* WMoS2Se2 (space group Cm), sheet, 2 layers: PBE+D3(BJ) conduction band minimum below the vacuum level 4.0 eV
* wurtzite CdS (space group P63mc), (11-20) surface, 6.2 Å film: PBEsol+D3(BJ) E_surf 0.7 J/m²
* tetragonal barium tetrafluorostannate: PBE+D3(BJ) atomic volume 18 Å3/atom
* chalcopyrite copper indium diselenide (space group I4̄2d, tetragonal), substitutional Ga on the In site, 1 out of 8: PBEsol substitution energy E_sub -0.1 eV
* VWN2 (space group Imm2): r2SCAN atomic volume 9 Å3/atom
* LuF₃ (lutetium fluoride) (space group P3̄c1, trigonal), (0001) surface, 3.4 Å slab: PBEsol mean NN distance 2.232 Å, slab thickness between the outermost nuclei 2.206 Å, smallest interatomic separation 2.187 Å
* Ru (space group Fm-3m), neutral B interstitial, 36-atom cell: r2SCAN density of states within about 0.4 eV of the Fermi energy 0.985 states/eV per atom
* corundum-type In2O3 (space group R-3c), (0001) surface, 7.3 Å film: HSE06@PBE conduction band minimum below the vacuum level 4.9 eV [measured: In2O3 (Ia-3): electron affinity = 4.5 eV]
* alpha-antimony telluride: r2SCAN+D3(BJ) atomic volume 33 Å3/atom [measured: volume = 31.97 Å³/atom (302 K, diffraction)]
* Al₂AsInP₂ (space group P3m1, trigonal): SevenNet-0 (machine-learned potential) isotropic shear modulus μ (Hill approximation) 30.97 GPa, Young's modulus (Voigt–Reuss–Hill average) 81.04 GPa, second-order elastic constant C11 117.0 GPa, second-order elastic constant C12 49.78 GPa, second-order elastic constant C13 45.15 GPa, second-order elastic constant C33 120.1 GPa
* CoCuAl (space group F-43m), (110) surface, 7.9 Å film: PBE (remark: doubtful: the cells may differ in a second way, such as a distortion that only some of them made, so their differences needn't come from the stated change) magnetic moment per atom 0.2 μB per atom
* CdSnSi2O7 (space group C2), Bi substituting for Si, 1 in 6: PBEsol (remark: doubtful) substitution energy E_sub 7.2 eV
* alpha-cobalt: PBEsol density of states within about 0.2 eV of the Fermi energy 0.872 states/eV per atom, spin polarisation of the electronic states near the Fermi level -65.20 %, maximum site-projected spin moment 1.725 μ_B [measured: ordered moment = 1.71 μB (powder, for Co)]
* CdMgTe₂ (space group R3m, rhombohedral), (112̄0) surface, 9.3 Å slab: LDA valence band maximum below the vacuum level 5.8 eV
* As₂Ca₃Hg₃P (space group P6̄, hexagonal): PBE mass per unit volume 6.826 g/cm^3, mean NN distance 2.974 Å, unit-cell parameter a 7.729 Å, c lattice constant 4.246 Å, average distance from P to its 9 nearest neighbors 3.050 Å, average distance from As to its 9 nearest neighbors 3.049 Å
* NbP₂Ta (space group Pc, monoclinic), (010) surface, 4.7 Å slab: PBE theoretical band-gap energy 0.0 eV